Computed values

1. Ta2WRu9 (P4/mmm), +0.5% biaxial strain in the (001) plane: DFT-PBEsol strain normal to the (001) plane -0.514 %
2. wurtzite gallium(III) antimonide, -1.5% uniaxial strain along [11-20]: DFT-PBE calculated band gap 0.00 eV [experimental value: GaSb (P63mc): band gap 0.84 eV (nanostructure, monochromated valence EELS onset)]
3. SnZn5S6 (P3m1): PBE0 calculated smallest direct gap 2.226 eV
4. PbCaTi2O6 (P4/mmm), at 1.5 GPa: DFT-PBEsol change in volume -0.770 %